crystal; symmetry; system; functional; remark; highest Γ-point phonon frequency [cm^-1]; observed
GeSe; -; two-dimensional (2D) nanosheet, -2% biaxial strain in its plane; PBEsol; without LO-TO splitting; 232; -
Ni6GaBi; Pmm2; -; PET-OMat-S (machine-learned potential); without LO-TO splitting; 255; -
LiAgS; F-43m; -; MS2; without LO-TO splitting; 263; -
Cs2TaNbS6; Fm-3m; -; PBE; without LO-TO splitting; 431; -
Co2RuSi; Fm-3m; -; r2SCAN; "doubtful; without LO-TO splitting"; 290; -
Ti2GaAl; Cmmm; +1.5% uniaxial strain along [010]; PET-OMat-S (machine-learned potential); without LO-TO splitting; 316; -
AgCl; P63mc; -; SCAN; without LO-TO splitting; 233; AgCl (Fm-3m): highest zone-centre phonon 119 cm⁻¹ (25 K, far-infrared reflection)
HgPbSe2; P4/mmm; -; vdW-DF2; without LO-TO splitting; 91; -
B2 CoAl; Pm-3m; -; PET-OMat-S (machine-learned potential); without LO-TO splitting; 326; -
MgCdZn2O4; P3m1; -; PBEsol; without LO-TO splitting; 584; -
hexagonal close-packed Al; -; -; PBE; without LO-TO splitting; 315; -
Sr3AlNbO7; I4mm; -; SevenNet-l3i5 (machine-learned potential); without LO-TO splitting; 706; -
Au3Se2; P4mm; -; PET-OMat-S (machine-learned potential); without LO-TO splitting; 167; -
SiC2; P-3m1; -0.5% biaxial strain in the (0001) plane; PET-OMAD-S (machine-learned potential); without LO-TO splitting; 1150; -
AlNi; R-3m; -; PBE; without LO-TO splitting; 340; -
In5BN6; P31m; -; PBEsol; without LO-TO splitting; 802; -